DFT results

We ran PW91 on theta-Al2O3 (C2/m) and found that its volume is 10 Å³/atom. Experimentally, Al2O3 (C2/m) has a volume of 9.37 Å³/atom (diffraction).

We ran PBE on beta-AgMgSb and found that its volume is 23 Å³/atom. As measured, AgMgSb (I-4c2) has a volume of 22.27 Å³/atom (diffraction).